Within SevenNet-l3i5 (machine-learned potential), HfZr2TiN4 (I-4m2, No. 119) is found to have a c44 of 100.8 GPa, a Hill-averaged Poisson ratio of 0.287, a polycrystalline longitudinal sound velocity of 7.170 km/s, a polycrystalline transverse sound velocity of 3.916 km/s and a θ_D^el of 575.5 K.
B3 aluminium arsenide was studied in GGA-PBE, where its volume equals 23.6 Å^3/atom. In experiments on it, the volume is 22.67 Å³/atom (diffraction).
MgPd3 (I4/mmm) was studied in GGA-PBEsol, where its N(E) within ~0.2 eV of E_F equals 0.683 states/eV per atom, its average v_F equals 2.816 10⁵ m/s, its ħω_p (directional average) equals 3.657 eV, its basal-plane Drude plasma energy ħω_p equals 3.737 eV, its Drude ħω_p (c-axis component) equals 3.492 eV and its direction-averaged resistivity scaling figure of merit (ρ_0λ) equals 16.94 10⁻¹⁶ Ω m².
Within WC, tetragonal lead(II) titanate (P4mm, No. 99) (under 10 GPa pressure) (remark: doubtful) is found to have a CBM effective mass of 0.67 m0.